compound	case	lab value	theory	calculated band gap E_g [eV]
CsCl-type rubidium chloride	+0.5% biaxial strain in the (110) plane	unstrained RbCl (Fm-3m): band gap = 8.5 eV	GLLB-SC	9.43